First-principles data

compound & space group & system & functional & remark & result & experiment \\
\hline
Ga4SiC4 & P63mc & (10-10) surface & r2SCAN+rVV10 & a learned potential puts a cut that couldn't be used 1.02 J/m² lower & electron affinity (semilocal DFT) 3.17 eV; semilocal IP 4.24 eV & - \\
LaZnTl & P63/mmc & - & r2SCAN meta-GGA & - & volume per atom 26.2 Å³/atom & - \\
ZnPSeS$_2$ & C2/m, #12 & - & evGW0 & - & calculated band gap 3.23 eV & - \\
TaW$_3$ & Fm$\bar{3}$m, #225 & - & r2SCAN meta-GGA & - & net magnetization 0.00 μB per atom & - \\
CrAu$_4$ & I4/m, #87 & (2 3 1) slab & r2SCAN+rVV10 & - & surface energy σ 1.47 J/m² & - \\
AgMg2GaTe4 & I-42m & - & the study of doping limits (r2SCAN, against HSE06's band edges) & - & n-type doping limit below the conduction band minimum 0.702 eV; p-type Fermi-level pinning energy above the valence-band maximum 0.45 eV & - \\
Pr$_2$MgSi$_2$ & P4/mbm, #127 & - & phonons alone in r2SCAN, at 300 K & - & electron mean free path λ at 300 K (r2SCAN) 6.5 nm & - \\
rocksalt manganese mononitride & - & - & r2SCAN meta-GGA & - & volume per atom 9.2 Å³/atom & - \\
Sc$_2$S$_3$ (discandium trisulfide) & Fddd, #70 & Ca$_{\mathrm{Sc}}$ center & the study of a defect (r2SCAN, against HSE06's band edges) & - & mid-gap defect formation energy in the most favourable chemical-potential limit 0.69 eV & - \\
YMgAl & P-62m & - & r2SCAN meta-GGA & - & lowest formation energy of an A$_B$ + B$_A$ antisite defect pair 0.41 eV & - \\
Hg$_8$Zn$_3$RuTe$_{12}$ & P1, #1 & - & r2SCAN+rVV10 & - & mass per unit volume 7.38 g/cm³; signed distance to the hull of all other phases (positive above) 104 meV/atom; cohesive energy 2.16 eV atom⁻¹; density of states at the Fermi energy 0.12 per eV per atom & - \\
NaDyO$_2$ & C2/c, #15 & (0 0 1) slab & r2SCAN meta-GGA & - & surface energy σ 0.85 J/m² & - \\
Sc$_2$HfN$_3$ & C2/m, #12 & - & r2SCAN+rVV10 & - & mass per unit volume 7.57 g/cm³; signed distance to the hull of all other phases (positive above) -3 meV/atom; cohesive energy 7.16 eV atom⁻¹; density of states at the Fermi energy 0.17 per eV per atom & - \\
Ti$_2$Co$_{21}$B$_6$ & Fm$\bar{3}$m, #225 & - & r2SCAN meta-GGA & - & E$_{form}$ -0.22 eV atom⁻¹ & - \\
Zr3MoN6 & Cmc21 & - & r2SCAN meta-GGA & - & mass per unit volume 6.06 g/cm³; signed distance to the hull of all other phases (positive above) 20 meV/atom; cohesive energy 6.51 eV atom⁻¹ & - \\
B1 thorium monoarsenide & - & - & DFT-LDA & - & E$_{form}$ -1.40 eV atom⁻¹ & - \\
Hg4BeSe5 & I-4 & (210) surface & r2SCAN+rVV10 & - & surface energy σ 0.36 J/m² & - \\
La$_3$PtGe$_3$ & Imm2, #44 & - & r2SCAN meta-GGA & - & E$_{form}$ -1.02 eV atom⁻¹ & - \\
hexagonal cupric sulfide & - & spin polarisation off & r2SCAN meta-GGA & - & mass per unit volume 4.74 g/cm³; cohesive energy 3.70 eV atom⁻¹; density of states at the Fermi energy 0.281 per eV per atom & CuS (P63/mmc): density 4.6 g/cm³ (288 to 298 K), cohesive energy 670.2 kJ/mol (standard enthalpy of atomisation at 298 K) \\
RbO$_2$ (rubidium hyperoxide) & Immm, #71 & - & r2SCAN meta-GGA & - & mass per unit volume 3.31 g/cm³; signed distance to the hull of all other phases (positive above) -70 meV/atom; cohesive energy 3.08 eV atom⁻¹ & RbO2 (I4/mmm): density 3.06 g/cm³ \\
CdAlSbTe & R3m & (11-20) surface, against: CdTe & r2SCAN+rVV10 & - & semilocal IP 5.19 eV; electron affinity (semilocal DFT) 3.69 eV & - \\
NiRhAl & P-3m1 & - & r2SCAN meta-GGA & - & net magnetization 0.00 μB per atom & - \\
In$_7$Sb$_{25}$S$_{48}$ & Cm, #8 & spin polarisation off & HSE06+D3 & - & E$_{form}$ -0.28 eV atom⁻¹ & - \\
AgCO2 & P21/c & - & HSE06 hybrid DFT & - & calculated smallest direct band-gap energy E$_g$,dir 4.06 eV; calculated energy gap including spin-orbit interaction 4.00 eV & - \\
Ba$_2$Bi$_2$O$_5$ & P2$_1$/c, #14 & atoms: as cut, against: GaAs & G₀W₀@r2SCAN & - & calculated E$_g$ (G0W0) 3.21 eV & - \\
GdSbO$_4$ & C2/c, #15 & - & r2SCAN meta-GGA & - & volume per atom 12.8 Å³/atom & - \\
Er$_2$Ni$_{21}$B$_6$ & Fm$\bar{3}$m, #225 & - & r2SCAN meta-GGA & - & volume per atom 10.1 Å³/atom & - \\
LaCu3Cr4O12 & Im-3 & - & r2SCAN+U & - & site magnetic moment (max.) 2.22 μB; magnetization 0.00 T; magnetic energy difference ΔE = E$_{other}$ − E$_{FM}$ (lowest-energy other order) -96 meV per magnetic atom & ordered moment 1.6 μB (for Cr, 5 K, neutron powder diffraction) \\
Mn3Co4Al & I4/mmm & (100) surface & r2SCAN meta-GGA & - & E$_{vac}$ − E$_F$ 4.54 eV & - \\
YGaI & P$\bar{3}$m1, #164 & (0001) slab & r2SCAN+rVV10 & - & surface energy σ 0.12 J/m² & - \\
Pb3O4 & P42/mbc & - & r2SCAN+rVV10 & - & mass per unit volume 8.85 g/cm³; signed distance to the hull of all other phases (positive above) -11 meV/atom; cohesive energy 4.12 eV atom⁻¹ & density 9 g/cm³, cohesive energy 3.3927 eV per atom (tetragonal, 0 K) \\
Cu3AsSeS3 & Cm & (021) surface & r2SCAN meta-GGA & on the Cu3As side of (021), O next to As, H to S & H$_2$O dissociation barrier relative to the adsorbed molecule at the r2SCAN level 1.25 eV; DFT-r2SCAN reaction barrier for H$_2$O dissociation starting from the free molecule and clean surface 0.87 eV; r²SCAN co-adsorption energy of adjacent H$_2$O fragments 0.50 eV; E$_{TS}$(H$_2$O dissociation, r²SCAN) 0.866 eV & - \\